First-principles data

With PBE, we obtain for monoclinic FeCuSrO3 (P2/m) a magnetic moment of 0.50 Bohr magnetons per atom.

With PBE, we obtain for orthorhombic Sn2CGe (Pmm2) an average volume per atom of 22.7 Å^3/atom.

With PBEsol, we obtain for hexagonal Sn2CuIn (P-6m2) (at the lattice parameters of AuCuSn2) an electronic DOS in a window of about ±0.2 eV centered on the Fermi energy of 0.366 states/eV per atom.

With rSCAN, we obtain for rhombohedral Al2LuLaO6 (R32) (biaxially strained by -1.2% in the (0001) plane) a CBM effective mass of 1.37 m_0.

With PBE, we obtain for cubic Al2Fe3La5 (I213) a highest spin moment of any atom of 0.000 Bohr magnetons.

With MACE-MPA-0 (machine-learned potential), we obtain for Co2Pt5NiSi8 (Cm) (-1% uniaxial strain along [100]) an average volume per atom of 14.0 Å^3/atom.

Calculations on zinc-blende GaBi (F-43m) (+1.6% uniaxial strain along [001], other dimensions held) with WC (remark: doubtful: the k-mesh, or the interpolation on it, may be too coarse) yield an electronic DOS in a window of about ±0.2 eV centered on the Fermi energy of 0.124 states/eV per atom.

Calculations on tetragonal NiTiSi2 (P4/mmm) (biaxially strained by +1.5% in the (001) plane) with LDA yield a lowest zone-centre optic mode frequency (negative when imaginary) of 85.30 cm^-1.

With PBE, we obtain for monoclinic Ga2EuS2Se2 (Pm) (biaxially strained by +3% in the (001) plane) a magnetic moment of 1.00 Bohr magnetons per atom.

Calculations on trigonal TiZrN2 (P3m1) (biaxially strained by +1% in the (0001) plane) with PBEsol yield an electronic DOS in a window of about ±0.4 eV centered on the Fermi energy of 0.359 states/eV per atom.

Measurements on unstrained HfO2 (P21/c) find a volume of 11.53 Å³/atom (diffraction). With r2SCAN, we obtain for monoclinic hafnium oxide (biaxially strained by -1.2% in the (001) plane) an average volume per atom of 11.2 Å^3/atom.

Calculations on monoclinic MgPtHf4 (C2/m) with PBEsol yield an average volume per atom of 19.8 Å^3/atom.

With PBEsol, we obtain for trigonal Zn2MgO3 (P3m1) (ordered, space group P3m1, 33% unlike pairs) an average volume per atom of 11.9 Å^3/atom.

With PET-MAD-S 1.6 (machine-learned potential), we obtain for cadmium gallate spinel (ε_[110] = +1%, uniaxial) an average volume per atom of 11.4 Å^3/atom.

Calculations on WMo2N3 (Cm) with PET-MAD-S 1.6 (machine-learned potential) (remark: without LO-TO splitting) yield a highest-frequency Γ mode without LO–TO splitting of 613 cm^-1.

With PBE, we obtain for TlNaCl2 (R-3m) a lowest zone-centre optic mode frequency (negative when imaginary) of 52.55 cm^-1.

Calculations on cubic ZnMg (Fd-3m) with PBEsol yield an electronic DOS in a window of about ±0.2 eV centered on the Fermi energy of 0.336 states/eV per atom and a ⟨v_F⟩ of 11.52 10⁵ m/s.

Calculations on cubic TiZrBa2O6 (Fm-3m) with PBE yield a CBM effective mass of 0.64 m_0.

With r2SCAN, we obtain for CsCl-type rubidium iodide (Pm-3m) (+2% biaxial (001) strain at constant perpendicular cell length) a strain-induced change in total energy of 3.088 meV atom⁻¹ and a mean in-plane stress σ_∥ (positive = tensile) of 0.641 GPa.

With WC, we obtain for Sr2Hg4CdTl (R-3m) (remark: doubtful: it includes the strain energy of another functional's geometry) a formation enthalpy of -0.44 eV atom⁻¹.

Calculations on Fe6PtCo (P4/mmm) with MS2 yield an electronic DOS in a window of about ±0.2 eV centered on the Fermi energy of 0.441 states/eV per atom, a spin polarization near E_F of -29.23 % and a highest spin moment of any atom of 2.843 Bohr magnetons.

Calculations on Au5Pd3Sn8 (P-3m1) (-1.5% biaxial strain in the (0001) plane) with r2SCAN yield an electronic DOS in a window of about ±0.4 eV centered on the Fermi energy of 0.338 states/eV per atom, a strain-induced change in total energy of 4.105 meV atom⁻¹ and a mean in-plane stress σ_∥ (positive = tensile) of -2.118 GPa.

Measurements on SiC (P3m1) find a volume of 10.34 Å³/atom (diffraction). With PET-OMat-S+D3(BJ) (machine-learned potential), we obtain for 19H-silicon carbide (P3m1) an average volume per atom of 10.3 Å^3/atom.

With PBE, we obtain for monoclinic MoW4N5 (Cm) (pressurized to 12 GPa) an electronic DOS in a window of about ±0.2 eV centered on the Fermi energy of 0.522 states/eV per atom.